Simulation summary

Within MACE-MPA-0+D3(BJ) (machine-learned potential), monoclinic BeCd2MgTe4 (space group Cm) is found to have an incompressibility of 46 GPa. Within DFT (PBE), cubic CaO3Ti is found to have a cell volume per atom of 11.7 Å^3/atom. When CaO3Ti (Pnma) is measured, the volume is 11.18 Å³/atom (diffraction).